Calculated properties

formula, symmetry, system, observed, theory, result
Zr3In2Ga, "P4/mmm, No. 123", -, -, PET-OMat-S (machine-learned potential), second-order elastic constant C44 72.71 GPa; Poisson's ratio νH in the Hill approximation 0.295; polycrystalline longitudinal elastic wave velocity vl 4.519 km s⁻¹; transverse sound velocity vt of the polycrystalline aggregate 2.437 km s⁻¹; Debye temperature (elastic) 293.2 K
AgAlSe2, P-4m2, "+1.5% biaxial strain in the (001) plane, other dimensions held", unstrained AgAlSe2 (I-42d): band gap = 2.55 eV, HSE06, calculated minimum vertical band gap 1.730 eV